Computed values

compound & symmetry & case & functional & remark & result & experiment \\
\hline
FeIrO$_4$ & I4$_1$md & - & r²SCAN+U & - & largest atomic moment 3.89 μB; magnetisation 0.00 T; size of the spin polarisation at Fermi level 0.00 %; lead of parallel spins over the best other order -44 meV per magnetic atom & - \\
CoTi$_2$O$_5$ & Cmcm & - & r²SCANh & - & calculated least direct gap 2.53 eV; density 4.31 g/cm³; energy above competing phases -7 meV/atom & - \\
wurtzite-derived Zn$_3$MoN$_4$ & - & (010)-oriented surface & r²SCAN & - & surface energy 0.97 J/m2 & - \\
Ca$_3$SnF$_2$ & Pnma & temperature: 600, bands: hse06, carriers: holes, doping: 19 & derived from AMSET without the carriers' screening of phonons (r²SCAN's bands fitted to HSE06's, with spin-orbit coupling), and from the phonons' Boltzmann equation (r²SCAN) & - & peak figure of merit with holes at 600 K for the lattice scaled from 300 K 0.159 & - \\
KCu$_2$H$_3$P$_2$O$_8$F$_2$ & C2/m & - & r²SCAN & - & distance of the first peak above the first inflection 1.0 eV & - \\
tetragonal spinel Cu$_2$GeO$_4$ & - & - & r²SCAN+U & - & shear modulus 61 GPa; Young's modulus 157 GPa & - \\
GaIrO$_4$ & I4$_1$md & - & Meep, on r²SCAN & - & wire-grid extinction ratio at 365 nm 6.3 dB; wire-grid transmittance at 365 nm 74 % & - \\
Pr2CuFeO6 & P21/c & - & r²SCAN+U & 4f levels left out & calculated Kane energy of the transition across the least direct gap 1.04 eV; calculated height of the onset of absorption above the band gap 0.35 eV; birefringence at 589 nm 0.048; refractive index at 589 nm 1.74 & - \\
Bi$_2$SeS$_2$ & R$\bar{3}$m & - & Boltzmann equation in r²SCAN+rVV10 & - & share of the lattice thermal conductivity that is tunnelling between modes at 300 K by the Boltzmann equation in r2SCAN 6.00 %; ratio of the best direction's lattice thermal conductivity to the worst's at 300 K by the Boltzmann equation in r2SCAN 3.38; lattice thermal conductivity in its worst direction at 300 K by the Boltzmann equation in r2SCAN 0.92 W/(m K); mean width of the phonons, as a share of their frequency, at 300 K by the Boltzmann equation in r2SCAN 3.50 %; mean lattice thermal conductivity at 300 K by the Boltzmann equation in r2SCAN 2.38 W/(m K) & Bi2SeS2 (Pnma): thermal conductivity = 0.72 W/(m K) (polycrystal, 98% dense, 295 K, less the electrons' part, laser flash) \\
CaCu5-type YCo$_5$ & - & - & r²SCAN & - & volume 13.8 Å³/atom & volume = 14.02 Å³/atom (diffraction) \\
Sr$_2$B$_2$O$_5$ & P2$_1$/c & - & HSE06, on the structure from r²SCANh & - & electronic permittivity in HSE06 2.65 & - \\
GeSiS$_4$ & I$\bar{4}$ & - & r²SCANh & - & static dielectric constant 7.3 & - \\